* Cs₂K₂O₄Os (C2/m, No. 12): HSE06 sizes of the largest moments within atomic spheres (Os) 0.85 μB, sizes of the largest moments within atomic spheres (O) 0.13 μB
* Fe6OF11 (Amm2): HSE06 sizes of the largest moments within atomic spheres (Fe) 3.98 μB, sizes of the largest moments within atomic spheres (O) 0.28 μB
* F₅RbU (P2₁/c, No. 14): HSE06 sizes of the largest moments within atomic spheres (U) 1.66 μB
* CoNbO₇Sr₃ (Cm, No. 8): HSE06 sizes of the largest moments within atomic spheres (Co) 2.99 μB, sizes of the largest moments within atomic spheres (O) 0.18 μB
* Ag2Sc2PaS6 (C2/m): HSE06 sizes of the largest moments within atomic spheres (Pa) 0.88 μB
* ClN₂Sr₂ (C2/c, No. 15): HSE06 sizes of the largest moments within atomic spheres (N) 0.14 μB
* NiO₄STl (P2₁/m, No. 11): HSE06 sizes of the largest moments within atomic spheres (Ni) 1.06 μB
* Br₈Na₆V (Fm3̄m, No. 225): HSE06 sizes of the largest moments within atomic spheres (V) 2.62 μB
* Br₂Cl₆CrLi₅ (Cmmm, No. 65): HSE06 sizes of the largest moments within atomic spheres (Cr) 2.81 μB
* Cs2TiI4 (Fmmm): HSE06 sizes of the largest moments within atomic spheres (Ti) 1.70 μB
* MnP-type cobalt arsenide: HSE06 sizes of the largest moments within atomic spheres (Co) 0.98 μB
* iron(II) dithionate (P1̄, No. 2): HSE06 sizes of the largest moments within atomic spheres (Fe) 3.48 μB
* MgTe₈Ti₄ (R3̄m, No. 166): HSE06 sizes of the largest moments within atomic spheres (Ti) 0.86 μB
* Ba₃NiO₉Os₂ (P3̄m1, No. 164): HSE06 sizes of the largest moments within atomic spheres (Ni) 1.76 μB, sizes of the largest moments within atomic spheres (Os) 1.31 μB, sizes of the largest moments within atomic spheres (O) 0.18 μB
* Br₆LiW (C2/m, No. 12): HSE06 sizes of the largest moments within atomic spheres (W) 0.68 μB
* Cr₄F₁₁O (P1, No. 1): HSE06 sizes of the largest moments within atomic spheres (Cr) 2.43 μB, sizes of the largest moments within atomic spheres (O) 0.48 μB
* AgF₆FeNa (P4₂nm, No. 102): HSE06 sizes of the largest moments within atomic spheres (Fe) 4.07 μB, sizes of the largest moments within atomic spheres (Ag) 0.63 μB
* CaF₁₁Pa₂ (Ibam, No. 72): HSE06 sizes of the largest moments within atomic spheres (Pa) 0.39 μB
* O₈RbV₂W (C2/m, No. 12): HSE06 sizes of the largest moments within atomic spheres (W) 0.29 μB, sizes of the largest moments within atomic spheres (V) 0.19 μB
* NiO₆PaSr₂ (C2/m, No. 12): HSE06 sizes of the largest moments within atomic spheres (Ni) 0.92 μB
* AgPbMnBr6 (P312): HSE06 sizes of the largest moments within atomic spheres (Mn) 4.53 μB, sizes of the largest moments within atomic spheres (Ag) 0.21 μB
* Cu₂F₈SnTl (P1̄, No. 2): HSE06 sizes of the largest moments within atomic spheres (Cu) 0.43 μB
* Cl₄KTlV (I4mm, No. 107): HSE06 sizes of the largest moments within atomic spheres (V) 2.47 μB
* Br₈CoFe₂ (C2/m, No. 12): HSE06 sizes of the largest moments within atomic spheres (Fe) 3.89 μB, sizes of the largest moments within atomic spheres (Co) 2.68 μB, sizes of the largest moments within atomic spheres (Br) 0.18 μB
* BaFe2(PO4)2 (P3121): HSE06 sizes of the largest moments within atomic spheres (Fe) 3.31 μB; vs experimental value: BaFe2(PO4)2 (R-3): ordered moment 5 μB (for Fe, powder neutron diffraction)
* huntite-type B₄CeFe₃O₁₂: HSE06 sizes of the largest moments within atomic spheres (Fe) 4.07 μB, sizes of the largest moments within atomic spheres (Ce) 0.94 μB
* F₆In₂MnZn (Fm3̄m, No. 225): HSE06 sizes of the largest moments within atomic spheres (Mn) 4.29 μB
* Ag₄Ca₂F₉ (C2/c, No. 15): HSE06 sizes of the largest moments within atomic spheres (Ag) 0.26 μB
* orthorhombic perovskite CaCoO₃ (Pnma, No. 62): HSE06 sizes of the largest moments within atomic spheres (Co) 2.35 μB, sizes of the largest moments within atomic spheres (O) 0.15 μB
* NiSe₃Y₄ (Cmmm, No. 65): HSE06 sizes of the largest moments within atomic spheres (Ni) 0.14 μB, sizes of the largest moments within atomic spheres (Y) 0.11 μB
* PaV(PO4)2 (P-3m1): HSE06 sizes of the largest moments within atomic spheres (V) 2.22 μB, sizes of the largest moments within atomic spheres (Pa) 0.89 μB
* CoF₅Tl (C2/c, No. 15): HSE06 sizes of the largest moments within atomic spheres (Co) 2.64 μB